Calculations on Sn3Si7 (R3m) (-0.8% biaxial strain in the (0001) plane) with HSEsol yield a calculated band gap Eg of 0.6 eV. Calculations on NaLi7O4 (Cm) with HSE06@PBE yield a calculated band gap Eg of 6.0 eV. With SCAN, we obtain for RhCoAl2 (P4/mmm, no. 123) (+1.5% strain along [100], no Poisson relaxation) a calculated band gap Eg of 0.0 eV. With rev-vdW-DF2, we obtain for 1T-PdS2 (P-3m1) a calculated band gap Eg of 0.0 eV. In the lab, PdS2 (Pbca) shows a band gap of 0.7 eV. Calculations on Fe2Co3Ni3 (P-4m2, no. 115) ((001) biaxial strain, ε = +2.25%) with DFT-PBE yield a calculated band gap Eg of 0.0 eV. Calculations on Hf3ZrS8 (P2/m, no. 10) with DFT-r2SCAN yield a calculated band gap Eg of 1.1 eV. With LDA (VWN), we obtain for NbMoS3Se (P3m1, no. 156) a calculated band gap Eg of 0.0 eV. Calculations on metacinnabar (mercury sulfide) with B3LYP yield a calculated band gap Eg of 0.5 eV. Experiment gives HgS (F-43m) an optical gap of 0.54 eV (film, absorption edge from transmission and reflection). With HSEsol, we obtain for silica (P3121, no. 152) a calculated band gap Eg of 7.8 eV. Measurements on SiO2 (P3121) find a band gap of 9.0 eV (quartz, approximate). With DFT-PBEsol, we obtain for A15 trivanadium silicide (+3% biaxial (001) strain at constant perpendicular cell length) a calculated band gap Eg of 0.0 eV. In the lab, unstrained V3Si (Pm-3n) shows a band gap of 0 eV (a metal, no gap). Calculations on chalcopyrite silver gallium selenide with DFT-PBEsol yield a calculated band gap Eg of 0.3 eV. As measured, AgGaSe2 (I-42d) has a band gap of 1.8 eV (chalcopyrite, 298 K, direct). With DFT-PBEsol, we obtain for BaGaBO3Cl2 (P63/m, no. 176) a calculated band gap Eg of 4.3 eV.